DFT results

orthorhombic Ga2AlAs2Sb (Imm2)
functional: PET-OMAD-S (machine-learned potential)
volume per atom: 24.7 Å3/atom

orthorhombic Ba2SrTi3O9 (Pmm2), +2% axial strain in the [010] direction
functional: MACE-MPA-0 (machine-learned potential)
total energy per atom referenced to zero strain: 3.043 meV atom⁻¹
axial stress under uniaxial loading (tensile positive): 3.714 GPa

tetragonal BaPbRu2O6 (I-42m)
functional: MACE-MPA-0 (machine-learned potential)
remark: without LO-TO splitting
highest optical phonon frequency at Γ: 539 cm^-1

rhombohedral Al4P3As (R3m)
functional: GFN1-xTB (tight binding)
K_0: 69 GPa

monoclinic TaNbW2As8 (Cm)
functional: PBE
remark: doubtful: it includes the strain energy of another functional's geometry
ΔH_f: -0.25 eV/atom

monoclinic SrZrO3 (Cm)
functional: HSE06@PBE
calculated direct band gap: 5.427 eV

orthorhombic In2GaAlAs2P2 (Pmm2), +1.5% [100]/[010] shear strain
functional: PBEsol+D3
calculated band-gap energy: 0.83 eV

wurtzite SiGe
functional: r2SCAN
E − E(P3m1): 8.49 meV atom⁻¹

trigonal In2NP (P3m1)
functional: PBE
ΔH_f: 0.10 eV/atom

Pb3Se2Te (Immm), -0.8% uniaxial strain along [010]
functional: PET-OMat-S (machine-learned potential)
volume per atom: 31.6 Å3/atom

tetragonal GeBiSbTe4 (I-4m2)
functional: PW91
remark: without LO-TO splitting
highest optical phonon frequency at Γ: 105 cm^-1

CsRbNiF6 (F-43m)
functional: MACE-MPA-0 (machine-learned potential)
remark: without LO-TO splitting
highest optical phonon frequency at Γ: 502 cm^-1

tetragonal PbSnO2S (I4mm)
functional: r2SCAN
average DOS within approximately ±0.2 eV of the Fermi level: 0.302 states/eV per atom

cubic NaBaZrBiO6 (F-43m)
functional: GLLB-SC
calculated direct band gap: 3.384 eV

rock-salt TiN (Fm-3m)
functional: AM05
K_0: 298 GPa
expt.: bulk modulus 292 GPa

WSSe (R3m)
functional: optB88-vdW
calculated direct band gap: 1.665 eV
expt.: WSSe (alloy, P63/mmc): optical gap 1.77 eV (1 layer, micro-photoluminescence peak)

cubic Ni2PdSn (F-43m)
functional: WC
average DOS within approximately ±0.2 eV of the Fermi level: 0.660 states/eV per atom
mean Fermi speed: 5.118 10⁵ m/s

monoclinic CdZn5O6 (Cm), constrained to the MgZn5O6 lattice
functional: PBE
calculated band-gap energy: 0.52 eV

monoclinic Pb6HgZnSe8 (P2/m), under biaxial strain of +2.4% in the (001) plane, other dimensions fixed
functional: PBE
calculated band-gap energy: 0.83 eV

orthorhombic KCuZrS3 (Cmcm)
functional: LAK
remark: doubtful: it includes the strain energy of another functional's geometry
ΔH_f: -1.53 eV/atom

Sr3HfTi2O9 (Cmmm), -1% biaxial strain in the (001) plane
functional: PBEsol
longest O–neighbour distance in the first coordination sphere: 2.029 Å
ε_zz (z normal to the (001) plane): 0.546 %

ReMoS4, two-dimensional structure
functional: LDA
work function Φ: 4.63 eV

cubic MnPtAs (F-43m)
functional: PET-OMat-S (machine-learned potential)
volume per atom: 18.1 Å3/atom

orthorhombic GeSnO4 (Cmmm)
functional: PBEsol
remark: doubtful
orientationally averaged electronic relative permittivity ε_r,∞: 4.646
long-wavelength index of refraction (isotropic average): 2.155